First-principles data

| crystal | space group | system | functional | atomic volume [Å3/atom] | experimental value |
|---|---|---|---|---|---|
| ordered W0.5Mo0.5SSe | #187 | (0001)-plane biaxial strain: +3% | PBE+D3(BJ) | 19.4 | - |
| Ti2Fe4SnC | #123 | - | GGA-PBE | 12.0 | - |
| zinc-blende ZnS | - | (001)-plane biaxial strain: -3.6% | DFT-LDA | 18.1 | unstrained ZnS (F-43m): volume 19.09 Å³/atom (diffraction) |
| BaGa2H2 | #164 | +3% uniaxial strain parallel to [0001] | rev-vdW-DF2 | 17.6 | unstrained BaGa2H2 (P-3m1): volume 17.40 Å³/atom (diffraction) |
| β-divanadium nitride | #162 | - | DFT-LDA | 10.0 | - |
| In2AlAsSb2 | #44 | 4.5 GPa | r²SCAN | 28.5 | - |
| WMo | Imma | +1.2% uniaxial strain along [010] | EAM (force field) | 16.0 | - |
| SnSi5C6 | #156 | - | PET-OMat-S (machine-learned potential) | 11.4 | - |
| Mg3FeNi8O16 | #160 | - | PBE+U | 10.4 | - |
| Ca2SiN2Cl2 | #12 | 2 GPa | r²SCAN | 19.1 | - |
| TiAgAl2 | P4/mmm | - | SevenNet-0 (machine-learned potential) | 16.6 | - |
| Fe3Co2Ni | #65 | (001)-plane biaxial strain: +3% | GGA-PBE | 11.5 | - |